{"compound": "orthorhombic SrAl2Te4", "space_group": "Cccm, orthorhombic", "system": "Se substitutional on Te (site 2 of 2), substituted fraction x = 1/24", "method": "DD-r²SCANH", "calculated widest gap near the Fermi level [eV]": 2.779, "calculated gap between filled and empty levels [eV]": 2.779}
{"compound": "geikielite (magnesium metatitanate)", "system": "Zr substitutional on Ti, substituted fraction x = 1/8", "method": "PBEsol", "calculated widest gap near the Fermi level [eV]": 3.636, "calculated gap between filled and empty levels [eV]": 3.636, "experimental value": "undoped MgTiO3 (R-3): band gap = 3.7 eV (298 K)"}
{"compound": "LiCaSb", "space_group": "Pnma", "system": "neutral Ca interstitial, 24-atom cell", "method": "HSE06", "calculated widest gap near the Fermi level [eV]": 1.342, "calculated gap between filled and empty levels [eV]": 0.000}
{"compound": "SrCaTe4", "space_group": "P4/nbm", "method": "r²SCAN0", "calculated widest gap near the Fermi level [eV]": 1.627, "calculated gap between filled and empty levels [eV]": 1.627}
{"compound": "trigonal SrCu2GeS4", "space_group": "P3_221, trigonal", "system": "neutral S-site vacancy (site 2 of 2), 24-site supercell", "method": "HSE06", "calculated widest gap near the Fermi level [eV]": 2.390, "calculated gap between filled and empty levels [eV]": 2.390, "experimental value": "undoped SrCu2GeS4 (trigonal): band gap = 2.8 eV"}
{"compound": "orthorhombic In4Ga4As5Sb3", "space_group": "Amm2, orthorhombic", "method": "HSE06", "calculated widest gap near the Fermi level [eV]": 0.311, "calculated gap between filled and empty levels [eV]": 0.311}
{"compound": "trigonal Sc2GaAl3N6", "space_group": "P3m1, trigonal", "system": "neutral N-site vacancy (site 3 of 6), 48-site supercell", "method": "r²SCAN+D3(BJ)-ATM", "calculated widest gap near the Fermi level [eV]": 1.003, "calculated gap between filled and empty levels [eV]": 0.000}
{"compound": "GeO2", "space_group": "I-4", "system": "P substituting for O (site 2 of 2), 1 in 24", "method": "LDA", "remark": "doubtful", "calculated widest gap near the Fermi level [eV]": 1.290, "experimental value": "undoped GeO2 (rutile, P42/mnm): band gap = 4.68 eV (10 K, optical absorption)"}
{"compound": "trigonal vanadium(II) bromide", "space_group": "P-3m1, trigonal", "system": "neutral native Br interstitial, 27-site supercell", "method": "HSE06+D3(BJ)", "remark": "not the ground state", "calculated widest gap near the Fermi level [eV]": 1.987, "calculated gap between filled and empty levels [eV]": 1.331, "net spin moment of the cell [μB]": 26, "largest spin moment on one atom [μB]": 2.728}
{"compound": "PbGe2Br6", "system": "neutral Br-site vacancy (next to 3 Ge) in a sheet, 27-site supercell", "method": "HSE06", "calculated widest gap near the Fermi level [eV]": 1.714, "largest spin moment on one atom [μB]": 0.195}
{"compound": "rhombohedral B7P2As3Sb2", "space_group": "R3m, rhombohedral", "system": "Ge substitutional on P (site 1 of 2), substituted fraction x = 1/6", "method": "rSCAN", "calculated widest gap near the Fermi level [eV]": 0.728, "calculated gap between filled and empty levels [eV]": 0.000}
{"compound": "wolframite-type nickel molybdate", "system": "Re substitutional on Ni, substituted fraction x = 1/4", "method": "HSE06", "remark": "not the ground state", "calculated widest gap near the Fermi level [eV]": 0.795, "calculated gap between filled and empty levels [eV]": 0.279, "net spin moment of the cell [μB]": 7, "experimental value": "undoped NiMoO4 (P2/c): band gap = 1.7 eV (polycrystal, 295 K, optical reflectance edge)"}
{"compound": "monoclinic titanium trisulfide", "space_group": "P2_1/m, monoclinic", "system": "Ni substitutional on S (site 2 of 3), doped with 4.17% nickel", "method": "HSE06", "calculated widest gap near the Fermi level [eV]": 0.860, "calculated gap between filled and empty levels [eV]": 0.860, "experimental value": "undoped TiS3 (P21/m): optical gap = 1.0 eV (rounded literature value)"}
{"compound": "Fr2NaFeCl6", "space_group": "Fm-3m", "method": "SCAN0", "calculated widest gap near the Fermi level [eV]": 4.165, "calculated gap between filled and empty levels [eV]": 4.165, "largest spin moment on one atom [μB]": 4.199}
{"compound": "Hf5S6Se4", "space_group": "C2/m", "system": "I substituting for Se (site 1 of 2), 1 in 12", "method": "r²SCAN+D3(BJ)-ATM+SOC", "calculated widest gap near the Fermi level [eV]": 1.072, "calculated gap between filled and empty levels [eV]": 0.000, "experimental value": "undoped HfS1.2Se0.8 (alloy, CdI2-type layered hexagonal, P-3m1): band gap = 1.66 eV (300 K, optical absorption)"}
{"compound": "monoclinic Zn2SeTe", "space_group": "Cm, monoclinic", "system": "I substitutional on Se (site 2 of 2), doped with 25% iodine", "method": "HLE17", "calculated widest gap near the Fermi level [eV]": 1.683, "calculated gap between filled and empty levels [eV]": 0.000, "experimental value": "undoped ZnSe0.5Te0.5 (alloy, F-43m): band gap = 2.3 eV"}